cubic perovskite PZO; PW91; bulk modulus B<sub>0</sub> 158 GPa [measured: PbZrO3 (Pbam): bulk modulus 102 GPa]
Zn<sub>3</sub>InScO<sub>6</sub> [No. 160], +3% uniaxial strain along [11-20]; PET-OMAD-S (machine-learned potential); volume per atom 12.5 Å^3/atom
TaNbCo<sub>6</sub> [No. 123], +2.4% uniaxial strain along [001]; DFT (PBEsol); density of electronic states g(E) within roughly 0.2 eV on either side of the Fermi level 1.073 states/eV per atom
Ti<sub>2</sub>MoN<sub>3</sub> [No. 164]; PET-OMAD-S (machine-learned potential); wavenumber of the lowest-lying optical phonon at the Brillouin zone centre (negative if imaginary) 130.9 cm-1
In<sub>2</sub>PAs [No. 156], -1.5% uniaxial strain along [0001]; DFT (LDA) (remark: without LO-TO splitting); highest-frequency Γ mode without LO–TO splitting 317 cm-1
Ga<sub>2</sub>PAs [No. 8], +1.6% uniaxial strain along [001], other dimensions held; GLLB-SC; harmonic mean of the directional hole effective masses 0.207 mₑ
In<sub>2</sub>Al<sub>2</sub>GaSb<sub>5</sub> [No. 5]; DFT (PBE) (remark: doubtful: the gap is so narrow that the bands may be inverted); harmonic mean of the directional hole effective masses 0.043 mₑ
CuMnS<sub>2</sub> [No. 166]; DFT (PBEsol); calculated electronic band gap 0.00 eV
GdGaBi<sub>2</sub> [No. 122]; PBE+U; E<sub>f</sub> -0.44 eV atom⁻¹
TaNbN<sub>2</sub> [No. 187]; DFT (PBEsol); density of electronic states g(E) within roughly 0.2 eV on either side of the Fermi level 0.190 states/eV per atom; average Fermi velocity 4.578 10⁵ m/s
ZnSbAsO [P4/nmm], at 6 GPa; LAK; density of electronic states g(E) within roughly 0.2 eV on either side of the Fermi level 0.059 states/eV per atom
wurtzite cadmium telluride; DFT (LDA); volume per atom 33.1 Å^3/atom [measured: CdTe (F-43m): volume 34.01 Å³/atom (diffraction)]
BiTaBr8 [P2/m]; optB88-vdW; E<sub>f</sub> -1.17 eV atom⁻¹
Sn<sub>6</sub>CO [No. 149]; MACE-MPA-0 (machine-learned potential) (remark: doubtful: it relaxed to a cell whose proportions differ from the given one's by over 8%); E<sub>f</sub> 0.22 eV atom⁻¹
Cu<sub>3</sub>Pt [No. 225]; DFT (PBEsol); density of electronic states g(E) within roughly 0.2 eV on either side of the Fermi level 0.311 states/eV per atom; average Fermi velocity 7.897 10⁵ m/s
Ge<sub>2</sub>Sb<sub>2</sub>Se<sub>5</sub> [No. 8]; DFT (PBEsol); volume per atom 25.2 Å^3/atom
NaSi2N3 [Cmc21], -2.4% uniaxial strain along [010]; DFT (PBEsol); lattice constant a 9.557 Å; lattice parameter b 5.371 Å; unit cell dimension c 4.905 Å; density 3.197 g/cm³; average nearest-neighbor distance ⟨d<sub>NN</sub>⟩ 1.821 Å; shortest Si–X distance (X in the first shell) 1.683 Å [measured: NaSi2N3 (Cmc21): a = 9.468, b = 5.502, c = 4.878 Å (293 K, powder X-ray diffraction, on the paper's own axes)]
IrAg<sub>2</sub>CuAl<sub>2</sub> [No. 115]; DFT (PBEsol); E<sub>f</sub> -0.07 eV atom⁻¹
In<sub>3</sub>PAsBi [No. 6]; PW91; E<sub>f</sub> -0.10 eV atom⁻¹
cubic zirconium oxysulfide; DFT (PBE); E<sub>f</sub> -2.52 eV atom⁻¹
Na2Zn2O3 [P43212], +2% biaxial strain in the (100) plane, other dimensions held; DFT (r2SCAN); harmonic mean of the directional hole effective masses 0.992 mₑ; E(ε) − E(0) 5.890 meV/atom; average in-plane normal stress (+ tensile, − compressive) 3.503 GPa
Cu<sub>2</sub>GaVSe<sub>4</sub> [No. 82]; PET-OMat-S (machine-learned potential); bulk modulus B<sub>0</sub> 62 GPa
Ti<sub>2</sub>HfMoC<sub>4</sub> [No. 10]; PET-MAD-S 1.6 (machine-learned potential); E<sub>f</sub> -0.81 eV atom⁻¹
CsCl-type nitinol; DFT (LDA); density of electronic states g(E) within roughly 0.2 eV on either side of the Fermi level 1.332 states/eV per atom; average Fermi velocity 3.568 10⁵ m/s